{"compound": "MgHg5Se4Te2", "space_group": "P3m1", "method": "r²SCAN", "mean atomic volume [Å³ per atom]": 31.0}
{"compound": "rock-salt hafnium nitride", "space_group": "Fm-3m", "system": "+2% biaxial strain in the (111) plane", "measured": "unstrained HfN (Fm-3m): volume = 11.53 Å³/atom (diffraction)", "method": "PET-OMat-S (machine-learned potential)", "mean atomic volume [Å³ per atom]": 11.9}
{"compound": "GeSi2", "space_group": "I-4m2", "system": "-2.4% uniaxial strain along [001]", "method": "GFN1-xTB (tight binding)", "mean atomic volume [Å³ per atom]": 22.6}
{"compound": "copper (Cu)", "space_group": "Im-3m", "measured": "Cu (Fm-3m): volume = 11.49 Å³/atom (180 K, diffraction)", "method": "PET-OMAD-S (machine-learned potential)", "mean atomic volume [Å³ per atom]": 11.4}
{"compound": "MgCd4O5", "space_group": "I-4", "system": "-0.75% uniaxial strain along [001]", "method": "r²SCAN", "mean atomic volume [Å³ per atom]": 15.3}
{"compound": "TlSnI3", "space_group": "R-3", "method": "HSE06", "mean atomic volume [Å³ per atom]": 48.1}
{"compound": "LaYCu2In6", "space_group": "Amm2", "method": "HSE06", "mean atomic volume [Å³ per atom]": 23.4}
{"compound": "Ti2Ag", "space_group": "I4/mmm", "system": "+1% uniaxial strain along [100]", "method": "HSE06", "mean atomic volume [Å³ per atom]": 17.2}
{"compound": "VPd7", "space_group": "I4/mmm", "method": "GFN1-xTB (tight binding)", "mean atomic volume [Å³ per atom]": 14.9}
{"compound": "Y2N", "space_group": "P-3m1", "method": "MS-B86bl", "mean atomic volume [Å³ per atom]": 21.4}
{"compound": "InAl3As4", "space_group": "Amm2", "method": "GFN1-xTB (tight binding)", "mean atomic volume [Å³ per atom]": 22.0}
{"compound": "MgCdSi2P4", "space_group": "I-4", "method": "PBEsol+D3(BJ)", "mean atomic volume [Å³ per atom]": 20.3}
{"compound": "Y4Ga2O", "space_group": "I4/mmm", "method": "HSE06", "mean atomic volume [Å³ per atom]": 23.2}
{"compound": "Ta6NiPt3", "space_group": "Amm2", "method": "PET-OMat-S (machine-learned potential)", "mean atomic volume [Å³ per atom]": 16.8}
{"compound": "AgCdIrH6", "space_group": "F-43m", "method": "vdW-DF2", "mean atomic volume [Å³ per atom]": 10.4}
{"compound": "Co3GeAl2", "space_group": "P4/mmm", "method": "LDA", "remark": "doubtful", "mean atomic volume [Å³ per atom]": 11.1}
{"compound": "wurtzite magnesium selenide", "space_group": "P63mc", "method": "BLYP", "mean atomic volume [Å³ per atom]": 28.1}
{"compound": "MgSn2As2", "space_group": "C2/m", "method": "HSE12s", "mean atomic volume [Å³ per atom]": 24.0}
{"compound": "CTiV", "space_group": "P3m1", "system": "1 + 1 superlattice", "method": "PET-MAD-S 1.6 (machine-learned potential)", "mean atomic volume [Å³ per atom]": 11.9}
{"compound": "Cs2NaInI4", "space_group": "P2/m", "system": "+2% biaxial strain in the (001) plane", "method": "MACE-MPA-0 (machine-learned potential)", "mean atomic volume [Å³ per atom]": 49.8}
{"compound": "La2YO3", "space_group": "P-3m1", "system": "-2.4% biaxial strain in the (0001) plane", "method": "rSCAN", "mean atomic volume [Å³ per atom]": 15.6}
{"compound": "SnO", "space_group": "Pca21", "measured": "SnO (P4/nmm): volume = 17.48 Å³/atom (diffraction)", "method": "LDA", "mean atomic volume [Å³ per atom]": 18.0}
{"compound": "PdPtAgGa", "space_group": "I4/mmm", "system": "-2% biaxial strain in the (001) plane", "method": "r²SCAN+D3(BJ)+SOC", "mean atomic volume [Å³ per atom]": 14.8}
{"compound": "CoNi3Cu2", "space_group": "P2/m", "method": "GGA-PBEsol", "mean atomic volume [Å³ per atom]": 10.7}
{"compound": "InAl3N3As", "space_group": "P3m1", "method": "GGA-PBEsol", "mean atomic volume [Å³ per atom]": 14.2}
{"compound": "TeSe2", "space_group": "P41212", "method": "PBE0-1/3", "mean atomic volume [Å³ per atom]": 31.3}
{"compound": "Ti2VAg", "space_group": "P42/mmc", "method": "HISS", "mean atomic volume [Å³ per atom]": 15.7}
{"compound": "In3Al2P5", "space_group": "I-4m2", "system": "+2% biaxial strain in the (001) plane", "method": "r²SCAN+D4", "mean atomic volume [Å³ per atom]": 23.7}
{"compound": "TaNb2Al", "space_group": "P4/mmm", "method": "r²SCAN+SOC", "mean atomic volume [Å³ per atom]": 17.4}
{"compound": "Y4ScAl5", "space_group": "P4/mmm", "method": "HSE06", "mean atomic volume [Å³ per atom]": 22.4}
{"compound": "fluorite-type PtIn2", "system": "+2.25% uniaxial strain along [110]", "measured": "unstrained PtIn2 (Fm-3m): volume = 21.37 Å³/atom (diffraction)", "method": "r²SCAN+SOC", "mean atomic volume [Å³ per atom]": 22.0}
{"compound": "TiZrIn", "space_group": "I4mm", "method": "r²SCAN+SOC", "mean atomic volume [Å³ per atom]": 20.6}